r2SCAN predicts that a Ni-for-Li substitution (4-fold site) in Li<sub>4</sub>NI (space group R-3m, #166) (25% Ni) has a net spin moment of the cell of 1 μB and a largest spin moment on one atom of 0.822 μB.
MACE-MPA-0 (machine-learned potential) predicts that ordered Cd<sub>0.5</sub>Hg<sub>0.5</sub>S<sub>0.5</sub>Te<sub>0.5</sub> (space group Pmm2, #25) has a shear modulus (Hill average) of 13.43 GPa, a Young's modulus (Hill average) of 36.11 GPa and a Poisson's ratio (Hill average) of 0.345.
r2SCAN+D3(BJ)-ATM gives the cubic rubidium selenide(110) surface (23.0 Å film) an ionization energy of 3.5 eV.
As measured, As2Se3 (C2/m) has a volume of 23.13 Å³/atom (diffraction). r2SCAN+D3(BJ) predicts that arsenic triselenide (space group C2/m, #12) has a volume of 24 Å³/atom.
PBE predicts that the La<sub>4</sub>N<sub>2</sub>S<sub>3</sub>(100) surface (space group Pnnm, #58) (6.8 Å film) has a surface energy of 0.7 J/m2.
PBE0 gives AlGaScLuO<sub>6</sub> (space group R3, #146) (remark: doubtful: it includes the strain energy of another functional's geometry) an energy of mixing from Lu2GaAlO6 and Sc2GaAlO6 in the R3 structure of 4.482 meV/atom.
vdW-DF2 predicts that the (010) surface of NaLiY2Se4 (space group C2/m) (6.1 Å film) (remark: doubtful: it includes the strain energy of another functional's geometry) has a surface energy of 0.9 J/m2.
PBE gives the B2 iron monoaluminide(110) surface (6.0 Å film) a density of states within about 0.2 eV of the Fermi level of 1.239 states/eV per atom, a spin polarisation near the Fermi level of -68.62 % and a largest spin moment on one atom of 1.994 μB.